First-principles data

## β-TeO2 (Pbca), -1.5% biaxial strain in the (001) plane
MACE-MPA-0+D3(BJ) (machine-learned potential) results
volume: 15 Å^3/atom
measured: unstrained TeO2 (Pbca): volume 15.36 Å³/atom (diffraction)

## beta-MoGe2 (I4/mmm), -1.5% uniaxial strain along [100]
r²SCAN results
volume: 15 Å^3/atom
measured: unstrained MoGe2 (Pnma): volume 15.65 Å³/atom (diffraction)

## Ba3NiO4 (R-3c)
rigid-ion Morse (force field) results
volume: 19 Å^3/atom

## InGaAs2 (R-3m, #166), (11-20)-plane biaxial strain: +1.5%
r²SCAN results
volume: 21 Å^3/atom

## Ir4Co4Si3Ge (Pm, #6)
r²SCAN results
volume: 12 Å^3/atom

## HgZn2Cd2STe4 (P1, #1), P1-ordered, unlike-pair fraction 56%
PET-OMat-S (machine-learned potential) results
volume: 31 Å^3/atom

## ZrZnPbAl (Pmmm, #47)
PET-OMat-S (machine-learned potential) results
volume: 20 Å^3/atom

## zinc selenide (ZnSe) (P6_3mc, #186), -0.8% [11-20] uniaxial strain
GGA-PBEsol results
volume: 22 Å^3/atom
measured: unstrained ZnSe (F-43m): volume 22.76 Å³/atom (diffraction)